Calculated properties

| formula | symmetry | system | lab value | theory | remark | result |
|---|---|---|---|---|---|---|
| tetragonal V2MnFe | P4/mmm | - | - | r2SCAN | doubtful | density of states within about 0.2 eV of the Fermi energy 0.426 states/eV per atom; average band velocity magnitude at E_F 4.628 10⁵ m/s; spin polarisation near the Fermi level 40.25 %; largest local magnetic moment (spin contribution) 2.929 μ_B |
| tetragonal Cs2SiCl5F | I4mm | - | - | HSE06@PBE | - | computed bandgap energy 5.17 eV |
| MgZnO2 | P3m1 | (11-20) surface, 9.8 Å film | - | r2SCAN | doubtful: it includes the strain energy of another functional's geometry | surface energy γ 1.36 J m-2 |
| orthorhombic TiTaC | Imma | (110) facet, 8.7 Å thick layer | - | PBE | - | density of states within about 0.2 eV of the Fermi energy 0.631 states/eV per atom |
| orthorhombic In2BrI | Amm2 | sheet, layer count 2 | - | rev-vdW-DF2 | doubtful | hole conductivity effective mass (directional harmonic mean) 0.329 m₀ |
| orthorhombic YFeNi2Pt2 | Amm2 | - | - | SevenNet-0 (machine-learned potential) | - | atomic volume 15.9 Å3/atom |
| monoclinic In3AlGa2N6 | Cm | - | - | PBEsol | - | theoretical density 6.225 g/cc; average nearest-neighbor distance 1.967 angstrom; unit cell dimension a 5.774 angstrom; lattice parameter b 10.00 angstrom; lattice constant c 5.824 angstrom; ∠(a, c) of the conventional cell 109.3 deg |
| rhombohedral Cs12O2Br5Cl3 | R32 | - | - | PBEsol | - | computed bandgap energy 2.15 eV |
| trigonal Bi2Se | P-3m1 | V_Se (q = 0) defect (6-fold site), Se-rich case, periodic cell with 36 atoms | - | AM05 | doubtful: it includes the strain energy of another functional's geometry | defect formation enthalpy ΔH_f 0.63 eV |
| rhombohedral Li2ClBr | R-3m | V_Li (q = 0) defect, cell size N_atoms = 28 | - | r2SCAN | doubtful: the moment doesn't fit the electron count, so bands are partly filled on this k-mesh | M_tot per cell 0.882 μ_B; largest local magnetic moment (spin contribution) 0.126 μ_B |
| rhombohedral KBe2BO3F2 | R32 | As_O defect, 1 in every 12 substituted | - | PBEsol | - | average distance from the impurity site to its closest neighbour 1.977 angstrom; ΔV_atom/V_atom 9.191 % |
| rhombohedral GeSb2SeTe3 | R3m | sheet, 1L nanosheet | - | r2SCAN+rVV10 | doubtful | VBM depth below vacuum 4.83 eV |
| Co5AgPd | P21/m | - | - | r2SCAN+rVV10 | - | density of states within about 0.4 eV of the Fermi energy 0.861 states/eV per atom; spin polarisation near the Fermi level -67.32 %; largest local magnetic moment (spin contribution) 2.040 μ_B |
| galena (PbS) | Fm-3m | (001) facet, 5.9 Å thick layer | bulk PbS (Fm-3m): band gap 0.41 eV (powder, diffuse reflectance) | HSEsol | - | computed bandgap energy 2.21 eV |
| trigonal Pt4Te7S | P3m1 | - | - | rVV10 | - | density of states within about 0.4 eV of the Fermi energy 0.415 states/eV per atom; E_mix (ref. PtS2 and PtTe2, both P-3m1) 24.33 meV/atom |
| InCrFe2O4Cl4 | - | sheet | - | PBE | not the ground state | average nearest-neighbor distance 2.117 angstrom; vertical distance between the top and bottom atoms 5.432 angstrom; unit cell dimension a 3.734 angstrom; lattice parameter b 6.866 angstrom; average distance between Cr and its 4 nearest neighbours 1.911 angstrom; average distance between Fe and its 4 nearest neighbours 2.122 angstrom |